Calculated properties

Q: What does mBJ give for Cd₃Mg₄O₇ [Imm2, orthorhombic] (-1% uniaxial strain parallel to [010])?
A: The me* is 0.40 m_e.

Q: What does PBE+D3(BJ) give for ordered W₀.₅Mo₀.₅SSe [P6̄m2, hexagonal] (+1% (0001) biaxial strain)?
A: The E_strained − E_unstrained is 2.912 meV per atom and the average in-plane stress (tensile positive) is 2.486 GPa.

Q: What does GFN1-xTB (tight binding) give for Ge2SiC [P-6m2] (at 2 GPa) (remark: doubtful: it relaxed to a cell whose proportions differ from the given one's by over 8%)?
A: The volume is 23.8 Å³/atom.

Task: estimate the PBE+U result for Cu2V3BiO8 [P-1].
Answer: computed band gap on the k-point mesh, which may exceed the true gap (0 if below 0.1 eV) 0.59 eV

Q: What does LDA give for ordered W₀.₂₅Mo₀.₇₅N [P3̄m1, trigonal]?
A: The volume is 9.7 Å³/atom.

Q: What does PBE+D3(BJ) give for an atomically thin sheet of SnSSe (both in-plane lattice constants changed by +1.2%) (remark: doubtful)?
A: The IP is 6.10 eV.

Q: What does GGA-PBEsol give for LiMnRhO₄ [Imma, orthorhombic] (+1% uniaxial strain parallel to [100])?
A: The net magnetic moment μ is 0.43 μB per atom.

Q: What does r²SCAN give for ScPb₂TaO₆ [Pmm2, orthorhombic] (-3% strain along the [100] axis, no transverse cell relaxation)?
A: The me* is 0.34 m_e.

Q: What does r²SCAN give for ordered Ba₀.₅Sr₀.₅TiO₃ [Pmm2, orthorhombic] (pressurized to 3 GPa)?
A: The me* is 0.63 m_e.

Q: What does HSEsol give for Na3As [P63/mmc]?
A: The computed minimum direct energy gap is 0.713 eV.

Task: estimate the r²SCAN result for AgIn2 [R3m] (+1.5% uniaxial strain along [11-20]).
Answer: computed energy band gap 0.00 eV
When unstrained AgIn2 (C16, I4/mcm) is measured, the band gap is 0 eV (a metal, no gap).

Q: What does GGA-PBEsol give for ZnSiO₃ [Ibam, orthorhombic] (+1% (100) biaxial strain)?
A: The a-axis lattice constant is 9.215 Å, the lattice parameter b is 11.03 Å, the lattice parameter c is 5.551 Å, the ρ_calc is 3.332 g/cm^3, the ⟨dNN⟩ is 1.695 Å and the shortest Si–X distance (X in the first shell) is 1.630 Å.
In experiments on unstrained ZnSiO3 (ilmenite, R-3), the density is 5.253 g/cm³ (X-ray density, powder X-ray diffraction).

Task: estimate the GGA-PBEsol result for GeWO₅ [Pmma, orthorhombic] (+1.5% uniaxial strain parallel to [100]) (remark: doubtful).
Answer: density of states N(E) averaged over approximately EF ± 0.4 eV 0.176 states/eV per atom

Task: estimate the TPSS result for Ge₃Hf₃N₈ [P6̄, hexagonal] (-3% (0001) biaxial strain).
Answer: me* 0.30 m_e

Task: estimate the GGA-PBE result for FeNiTe₂ [P3̄m1, trigonal] (-3.6% (112̄0) biaxial strain).
Answer: volume 17.7 Å³/atom

Task: estimate the GGA-PBEsol result for MoFeNi₂ [Pmmm, orthorhombic] (+3% (001) biaxial strain).
Answer: volume 12.2 Å³/atom

Q: What does MACE-MPA-0 (machine-learned potential) give for ordered Sc₀.₅Ga₀.₅N [Imma, orthorhombic]?
A: The relative energy E_rel (reference: Fd3̄m ordering) is 19.56 meV per atom.

Q: What does PET-MAD-S 1.6 (machine-learned potential) give for Hf2Nb2C3N [R3m] (remark: without LO-TO splitting)?
A: The top zone-centre optical mode is 663 cm⁻¹.

Q: What does GGA-PBEsol give for scheelite-type NaO4I [I41/a]?
A: The volume is 13.9 Å³/atom.
In experiments on it, the volume is 14.18 Å³/atom (diffraction).

Task: estimate the HSE06@PBE result for BaAlSiH [P3m1, trigonal] (-1% (0001) biaxial strain).
Answer: computed minimum direct energy gap 1.605 eV

Q: What does GGA-PBEsol give for In₂TaVO₈ [Amm2, orthorhombic] (+2.4% uniaxial strain parallel to [010])?
A: The largest Ta–ligand distance in the first coordination shell is 1.906 Å and the average lateral strain is -1.154 %.

Task: estimate the LDA result for B2 MnNi [Pm-3m] (remark: not the ground state).
Answer: net magnetic moment μ 0.00 μB per atom

Task: estimate the GGA-PBEsol result for cubic SrSi₂ (remark: without LO-TO splitting).
Answer: top zone-centre optical mode 420 cm⁻¹

Task: estimate the GGA-PBE result for NbWSn₂Se₈ [P3m1, trigonal] (pressurized to 6 GPa).
Answer: density of states N(E) averaged over approximately EF ± 0.4 eV 0.417 states/eV per atom